First-principles data

PBEsol ΔSCF on HSE06 geometries gives an O atom (bonded to 3 Hf at 2.07 to 2.31 Å and 1 Ti at 2.67 Å; bonded to the added Ti; 1.6 Å into the amorphous HfO2 from the interface) at Ti on Hf's site (charge -4; spin moment 2 μB; at the interface) in a stack of amorphous SiO₂ capped with amorphous HfO₂ (remark: atoms' shifts narrowly missed their lab check; one small model of the interface; the mean of any spin-split line; includes a wider rearrangement of the stack; atoms move off their sites) an O 1s CLS vs. the same atom with the defect absent of -2.15 eV.
PBE0-D3(BJ)//ωB97X-D3(BJ) predicts that gaseous FeS2 (name: iron disulfide) (remark: not checked against measurements; a ground state's spin is unsure) has an IP_vert of 9.19 eV, an adiabatic IP (cation undergoes rearrangement) of 7.05 eV, a vertical EA of 3.20 eV and an adiabatic electron affinity of 3.56 eV.
r²SCAN gives Be migration by the interstitial mechanism in wurtzite GaN (P63mc) (path: the lowest for long-range travel within one plane, charge +2) (remark: a rival form or path lies close; not checked against measurements) a migration barrier at a hydrostatic volumetric strain of -1.5% of 0.808 eV, a migration barrier at a hydrostatic volumetric strain of +1.5% of 0.827 eV, a migration energy at -2% biaxial strain in the (001) plane of 0.791 eV, a migration energy at +2% biaxial strain in the (001) plane of 0.870 eV, an activation energy for migration in the most favorable orientation, uniaxially stressed along [100] to -1% strain of 0.808 eV and an activation energy for migration in the most favorable orientation, uniaxially stressed along [100] to +1% strain of 0.824 eV.
RPBE on r2SCAN+rVV10 geometries predicts that Ta adatom on a free-standing 1H-MoTe₂ monolayer with a V_Te2 column vacancy (top and bottom Te of the same column missing) (remark: the same calculation in r2SCAN+rVV10 missed its lab check) has a binding energy at the most stable site, relative to the free atom (positive = bound) of 6.00 eV, a penetration transition-state energy vs. free atom of -5.05 eV, an energy at the most stable site relative to an adatom on the pristine sheet of -4.33 eV and a saddle-point energy for permeation through the sheet, relative to an adatom on the pristine sheet of -3.38 eV.
HSE gives the Ga–vacancy complex (GaZn–VZn) in wurtzite zinc oxide (charge 0, spin 1/2, about C1 symmetry, nucleus: Zn with 4 O at 1.93 to 2.00 Å, 2.0 Å from the atom with the most spin) (remark: the isotropic part lacks core polarization) a ⁶⁷Zn HFC tensor eigenvalue of least magnitude of -16.4 MHz, a ⁶⁷Zn HFC tensor eigenvalue of intermediate magnitude of -17.3 MHz and a largest-magnitude principal value of the ⁶⁷Zn hyperfine tensor of -22.1 MHz.
r2SCAN+rVV10//rev-vdW-DF2 gives splitting of chemisorbed TaCl₃ into adsorbed TaCl₂ and a chlorine adatom on Al-terminated Al₃Ta(110) (remark: this method puts whole depositions too far uphill) a surface reaction energy ΔE, each adsorbate in its own cell of 0.09 eV.
ωB97M-V//ωB97X-D3(BJ) predicts that the gas-phase ion-pair formation e⁻ + Si(OH)(OtBu)3 → Si(OH)(OtBu)2⁺ + OtBu⁻ + e⁻ (remark: not checked against measurements) has a thermodynamic threshold energy at 0 K of 9.35 eV.
r²SCAN gives a Zn atom (bonded to 4 O at 1.93 to 2.05 Å) (the 2nd highest in coupling of 3 such) in amorphous In-Zn-O with In:Zn = 1:5 (defect-free, quenched sample 2) (remark: such values missed their lab check; a learned potential made the glass) a ⁶⁷Zn NMR quadrupolar coupling parameter C_Q of 19.5 MHz and a quadrupolar asymmetry parameter ηQ of 0.60.
r2SCAN-D4//ωB97X-D3(BJ) predicts that I⁻ production by DEA to gas-phase RuI(CO) with Ru(CO) as the neutral fragment (remark: not checked against measurements; a ground state's spin is unsure) has a thermodynamic threshold energy at 0 K of -0.53 eV.
CCSD(T)//ωB97X-D3(BJ) predicts that the gas-phase electron-impact dissociative ionization e + In(NH₂)₂ → In(NH₂)⁺ + NH₂ + 2e (remark: not checked against measurements) has a thermodynamic threshold energy at 0 K of 9.09 eV.
r²SCAN predicts that the N interstitial (Nᵢ) in diamond cubic silicon (Fd3̄m) (charge +1, C2v symmetry, local vibrational mode: the highest of 2, mainly a stretch of Si-N) has a fraction of the mode's kinetic energy localized on the defect's N atom of 0.70, a fraction of the mode's kinetic energy on a Si atom 1.70 Å from the defect's N atom of 0.30 and an angle between ⟨100⟩ and the displacement of the defect N atom of 1 deg.
PW6B95-D3(BJ)//ωB97X-D3(BJ) predicts that the gas-phase formation of SiH₂ClI and HI from SiH₂I₂ and HCl by protonolysis has a reaction enthalpy ΔHr (298 K) of -12.0 kJ mol⁻¹.
harmonic transition-state theory on r2SCAN+rVV10//rev-vdW-DF2 gives the reaction Rh(MeCp)(chd)* → Rh(cyclo[CH2CHCHCHCHCH])(MeCp)* + H* on Rh(111) (chd: 1,3-cyclohexadiene) (remark: the same calculation in rev-vdW-DF2 missed its lab check on barriers; the slab's lower magnetic state isn't used) a base-10 logarithm of the forward reaction rate constant in s⁻¹ at 200 °C of 5.7, a base-10 logarithm of the forward reaction rate constant in s⁻¹ at 300 °C of 7.0, a base-10 logarithm of the forward reaction rate constant in s⁻¹ at 400 °C of 7.8, a base-10 logarithm of the per-site reverse rate constant in s⁻¹ at 300 °C and unit coverages of -16.2 and a log10 γ at 300 °C, γ = reaction probability per gas-surface collision of 0.0.
r2SCAN+rVV10 predicts that tetragonal (P42/nmc) ZrO2 with La on 6.25% of the cation sites and compensating vacancies on 1.56% of the O sites, with the dopants filling adjacent cation planes in turn, normal to the polar phase's c axis (stress-free, Zr30La2O63 cell) (remark: this method missed its lab check) has a direction-averaged clamped-strain static permittivity of 41.4, a lowest principal clamped static permittivity ε^S of 21.7, a middle principal static relative permittivity at fixed strain of 49.3 and a highest principal component of the static clamped-strain permittivity of 53.1.
r²SCAN gives the F interstitial (Fᵢ) in hexagonal titanium (P6₃/mmc) (most stable site, F next to 6 Ti) an energy quantum of the softest of the three localised fluorine vibrations with the host held fixed of 40 meV, a ħω_2 of F in the frozen host (ω1 ≤ ω2 ≤ ω3) of 40 meV and an energy of the highest of the three local vibrational modes of F in a frozen host lattice of 44 meV.
r2SCAN+rVV10//rev-vdW-DF2 predicts that the reaction SiHF2* → SiHF* + F* on Mo/Si-terminated tetragonal MoSi2(110) (remark: the same calculation in rev-vdW-DF2 missed its lab check) has an energy barrier for the surface reaction from the adsorbed initial state of 0.87 eV.
r2SCAN with HSE06 band edges predicts that Nb on Al's site in α-Al2O3 (R-3c) (remark: less sure for a partly filled d or f shell; the host's gap may be too narrow) has a (2+/1+) CTL above the VBM of 3.77 eV, a (2+/1+) CTL below the CBM of 4.34 eV, a (1+/0) CTL above the VBM of 4.86 eV, a (1+/0) CTL below the CBM of 3.25 eV, a (0/1−) CTL above the VBM of 6.27 eV and a (0/1−) CTL below the CBM of 1.84 eV.
r2SCAN+rVV10//rev-vdW-DF2 predicts that CdCl2-type nickel chloride (R3̄m) (remark: open d shells are described poorly without a U; only collinear orders in a small cell were searched) has a M_tot per f.u. of 0.00 μ_B and a largest atomic magnetic moment of 1.59 μ_B. Experiment gives it an ordered moment of 2.11 μB (for Ni).
PBEsol ΔSCF on r2SCAN+rVV10 geometries predicts that InP(110) (clean surface) (remark: its calibration, in a metal, may not carry over) has an In 3d5/2 core-level binding energy of an interior atom about 4 Å below the surface (relative to vacuum, calibrated against one experimental peak) of 449.12 eV.
ωB97M-V//ωB97X-D3(BJ) gives the gas-phase dissociation Hguan⁺ → (CH3)2NC(NH)NCH(CH3)2⁺ (rearranged) + iPr (parent molecule: N,N'-diisopropyl-N'',N''-dimethylguanidine) (remark: not checked against measurements) a ΔE of dissociation at 0 K of 1.62 eV.
r2SCAN molecular dynamics predicts that one impact of a neutral 4 eV Xe atom on clean Pt(111) (incident at 45° from the normal, on a line that passes 0.44 Å from Pt at the top and 1.89 Å from Pt at the top, slab at 0 K, depths below the host's highest atom, negative above it) (remark: one trajectory, not a mean) has a slab kinetic energy at 431.4 fs of 0.50 eV.
transition-state theory on optB88-vdW//r2SCAN+rVV10 gives the reaction [C6H5S]* + MoO2Cl2 → Cl* + [C6H5S]MoO2Cl at a full inhibitor layer of benzenethiol (bound by PhSH + NH2* → C6H5S* + NH3; 3.4 per nm²) on a-Si₃N₄ with 4.3 NH₂/nm² and 4.3 NH/nm² (1.16 nm² cell, gas at 10 Pa) (remark: not checked against measurements; its edge-sharing tetrahedra may be unusually reactive; one patch of a glass that a learned potential made; the slab has a lower form; with estimated vibrations) a decadic logarithm of the rate coefficient in s⁻¹ for reaction out of the adsorbed state at 400 °C of 0.5.
rev-vdW-DF2//r2SCAN+rVV10 gives the reaction [C2H3O2]* + Zr(NMe2)4 → NMe2* + [C2H3O2]Zr(NMe2)3* (Zr(NMe2)4 = tetrakis(dimethylamido)zirconium) at a full inhibitor layer of acetic acid (bound by AcOH → C2H3O2* + ½ H2; 7.4 per nm²), less one molecule per cell, on clean W(110) (1.48 nm² cell) (remark: not checked against measurements; from a constrained structure, not a true saddle) a TS energy relative to separated reactants of 4.83 eV and an activation energy from the adsorbed state of 5.28 eV.
optB88-vdW//rev-vdW-DF2 gives the CH₂CH₂CH₂CH₂CHCH ring adsorbed on Ru(101̄5) (remark: the same calculation in rev-vdW-DF2 missed its lab check on binding energies) a free energy of adsorption with harmonic vibrational contributions at 200 °C and 10 Pa of -0.64 eV, a free energy of adsorption with harmonic vibrational contributions at 300 °C and 10 Pa of -0.37 eV and a free energy of adsorption with harmonic vibrational contributions at 400 °C and 10 Pa of -0.12 eV.